| crystal | space group | system | method | result | experiment |
|---|---|---|---|---|---|
| InAlPSb | P3m1 | - | MACE-MPA-0 (machine-learned potential) | lowest zone-centre optic mode frequency (negative when imaginary) 66.56 cm⁻¹ | - |
| InBAs2 | P-4m2 | - | PET-OMAD-S (machine-learned potential) | lowest zone-centre optic mode frequency (negative when imaginary) 85.02 cm⁻¹ | - |
| AlAs2Ga | P3m1 | on the lattice of GaAlP2 | PBEsol | lowest zone-centre optic mode frequency (negative when imaginary) 37.39 cm⁻¹ | - |
| Nb3P4Ta | C2 | +1.5% biaxial strain in the (001) plane | PBEsol | lowest zone-centre optic mode frequency (negative when imaginary) 138.4 cm⁻¹ | - |
| Ge2NbO6Zr | Pmm2 | - | MACE-MPA-0 (machine-learned potential) | lowest zone-centre optic mode frequency (negative when imaginary) -161.8 cm⁻¹ | - |
| O6PbSrZr2 | Pmm2 | - | MACE-MPA-0 (machine-learned potential) | lowest zone-centre optic mode frequency (negative when imaginary) 50.21 cm⁻¹ | - |
| fluorite O2Zr | - | - | PBE | lowest zone-centre optic mode frequency (negative when imaginary) 219.7 cm⁻¹; average high-frequency dielectric constant 5.818; long-wavelength refractive index n∞ averaged over polarisation directions 2.412; optical anisotropy Δn (ne − no) 0.000 | electronic permittivity = 4.8 (cubic), refractive index = 2.17 (cubic); O2Zr (phase not stated): size of the birefringence = 0.07 |
| AcN | P63mc | -0.75% biaxial strain in the (0001) plane | r²SCAN | lowest zone-centre optic mode frequency (negative when imaginary) 61.57 cm⁻¹ | - |
| TaMoSe4 | - | sheet | PBE | lowest zone-centre optic mode frequency (negative when imaginary) 68.89 cm⁻¹ | - |
| LiPtSi | F-43m | - | LDA | lowest zone-centre optic mode frequency (negative when imaginary) 267.5 cm⁻¹ | - |
| FeMoPBi | P3m1 | - | MACE-MPA-0 (machine-learned potential) | lowest zone-centre optic mode frequency (negative when imaginary) 76.86 cm⁻¹ | - |
| As2S3 | C2/m | - | r2SCAN+D3(BJ) | lowest zone-centre optic mode frequency (negative when imaginary) 57.62 cm⁻¹ | - |
| C2Ca-II | - | - | RPBE | lowest zone-centre optic mode frequency (negative when imaginary) 99.02 cm⁻¹ | - |
| Al4AsP3 | Amm2 | +2.4% uniaxial strain along [010] | PBEsol | lowest zone-centre optic mode frequency (negative when imaginary) 84.64 cm⁻¹ | - |
| BrKO3 | R3m | -1% biaxial strain in the (0001) plane | PBE | lowest zone-centre optic mode frequency (negative when imaginary) 68.67 cm⁻¹; average high-frequency dielectric constant 2.737; long-wavelength refractive index n∞ averaged over polarisation directions 1.655; optical anisotropy Δn (ne − no) -0.139 | unstrained BrKO3 (R3m): refractive index = 1.678 (powder, at 589 nm, in the basal plane, grain immersion) |
| LiGaO2 | P4/mmm | +0.8% uniaxial strain along [001] | LDA | lowest zone-centre optic mode frequency (negative when imaginary) 160.6 cm⁻¹ | - |